Simulation summary

Ni4SnSiO8 (F-43m) / rigid-ion Morse (force field) / polycrystalline shear wave velocity 3.244 km s⁻¹ / θ_D from the mean sound velocity 494.2 K
ferroelectric LiTaO₃ (R3c), +3% uniaxial strain along [0001] / r²SCAN / V/N 10.7 Å^3/atom; vs experimental value: unstrained LiTaO3 (R3c): volume = 10.57 Å³/atom (293 K, diffraction)
RbPbSbCl₆ (P312), at 1.5 GPa / HSE / calculated smallest direct gap 3.761 eV
α-B, +0.75% uniaxial strain along [11-20] / GGA-PBEsol (remark: without LO-TO splitting) / highest optical phonon frequency at Γ 1179 1/cm
LaGaSe₂ (P2₁), +1% biaxial strain in the (001) plane / r²SCAN / frequency of the lowest Γ-point optical mode (negative values denote imaginary frequencies) 60.75 1/cm
YBi3O4Se2 (Amm2), -1% biaxial strain in the (001) plane / r²SCAN (remark: without LO-TO splitting) / highest optical phonon frequency at Γ 534 1/cm
SrYRu₂Ge₂ (P4mm), on the lattice of SrCaRu2Ge2 / HSE / density of states within about 0.2 eV of the Fermi energy 0.523 states/eV per atom
Hf3S (R-3c) / HSE / frequency of the lowest Γ-point optical mode (negative values denote imaginary frequencies) 60.20 1/cm
Pb₅Si₃ (Amm2) / HSE / density of states within about 0.4 eV of the Fermi energy 0.361 states/eV per atom
Ge₃Si₅ (R3m), +0.8% uniaxial strain along [0001] / HSE / frequency of the lowest Γ-point optical mode (negative values denote imaginary frequencies) 65.26 1/cm
SiTe (Cmc21) / rev-vdW-DF2 / calculated band gap E_g 0.30 eV; vs experimental value: SiTe (amorphous): optical gap = 1.24 eV (mobility edge to mobility edge transition, pump-probe reflectivity)
ZnAl2TiO6 (R3) / LDA+U / total (electronic + ionic) dielectric constant 15.8